Simulation summary

formula	symmetry	case	theory	remark	result	observed
hexagonal LiO	P63/mmc	+0.5% uniaxial strain along [11-20]	DFT-PBEsol	doubtful	hole mass (harmonic mean over directions) 2.680 m_e	-
MgZnO2	Imma	-	DFT (r2SCAN)	-	calculated band gap 2.53 eV	MgZnO2 (alloy, P63mc): band gap 4.5 eV (film)
Br2 Hg1	-	two-dimensional structure	DFT (LDA)	-	ionization energy 6.98 eV	-
rhombohedral Li2 Nb1 O6 Ta1	No. 146	pressure: 6 GPa	DFT-PBE	-	hole mass (harmonic mean over directions) 1.991 m_e	-
KYS2	R-3m	on the lattice of KBiS2	DFT (LDA)	-	elastic constant C33 67.14 GPa; elastic constant C44 24.99 GPa; Poisson's ratio (Hill average) 0.206; longitudinal speed of sound in a polycrystal 4.978 km/s; transverse speed of sound in a polycrystal 3.028 km/s; elastic Debye temperature 336.8 K	-
Cd1 Te1	-	-3% biaxial strain parallel to (001)	DFT-PBEsol	-	volume 33.5 Å³/atom	unstrained Cd1 Te1 (F-43m): volume 34.01 Å³/atom (diffraction)
LaYGa2O6	P4/mmm	at 9 GPa	DFT-PBEsol	-	lattice constant a 3.777 Å; lattice constant c 7.547 Å; density 7.146 g/cm³; mean distance to the nearest neighbour 2.036 Å; shortest distance from O to its first shell of neighbours 1.864 Å; longest distance from O to its first shell of neighbours 1.909 Å	-
rhombohedral I4 Mn1 Pb1	No. 166	+0.5% biaxial strain parallel to (0001)	LDA+U	-	largest spin moment on one atom 4.553 μB	-
alpha-Fe	-	(001) plane strained biaxially by +3%, remaining dimensions unchanged	SevenNet-l3i5 (machine-learned potential)	-	energy relative to the unstrained cell 13.67 meV/atom; mean in-plane stress, positive in tension 6.305 GPa	-
K2TaNbO6	Amm2	-	DFT-PBEsol	-	energy of formation -2.70 eV/atom	-
thiospinel MgCr2S4	-	same cell size and shape as CdCr2S4	DFT-PBEsol	-	lowest optical phonon at the zone centre (negative if imaginary) 120.2 cm⁻¹	-
cubic Hf1 O6 Pb2 Ti1	No. 225	(001) plane strained biaxially by +2%, remaining dimensions unchanged	DFT (r2SCAN)	-	calculated band gap 2.72 eV	-